Zr3ZnAl2 (P4/mmm) | DFT (PBEsol) | room-temperature resistivity: 33 uOhm cm
Zr2TiSn (P4/mmm) | OFR2 | V/N: 20 Å³ per atom
Cd2Hg4Se3S3 (P1, no. 1) | HSE06 hybrid DFT | calculated energy gap: 0.7 eV
Cr3FeAl4 (P4/mmm) | r2SCAN meta-GGA (remark: not the ground state) | DOS within ~0.2 eV of EF: 0.438 states/eV per atom | spin polarization ratio near the Fermi energy: -57.66 % | modulus of rigidity (Hill average): 73.15 GPa | Young's modulus (Voigt–Reuss–Hill average): 184.6 GPa | elastic stiffness constant C11: 173.6 GPa | elastic stiffness constant C12: 123.4 GPa
NbPt2 (Immm, no. 71), +0.8% biaxial strain in the (001) plane | r2SCAN+SOC | DOS within ~0.2 eV of EF: 0.556 states/eV per atom | average Fermi velocity: 5.904 10⁵ m/s | strain-induced change in total energy: 3.067 meV/atom | average in-plane normal stress (+ tensile, − compressive): 3.779 GPa
GeSi2 (Imm2, no. 44) | DFT (PBEsol) (remark: without LO-TO splitting) | ω_max(Γ): 478 cm⁻¹
Ca2HfZrSbP3 (Pm, no. 6) | HSE06 hybrid DFT | DOS within ~0.4 eV of EF: 0.121 states/eV per atom | mixing energy relative to Ca2HfZrSb4 and Ca2HfZrP4 in the P2/m structure: 47.24 meV/atom
Ga2Al3N5 (R3m), at 2 GPa | r2SCAN meta-GGA | calculated energy gap: 3.5 eV [experimental value: Ga2Al3N5 (alloy, P63mc): band gap = 5.0 eV (film, 10 K, band-edge photoluminescence peak)]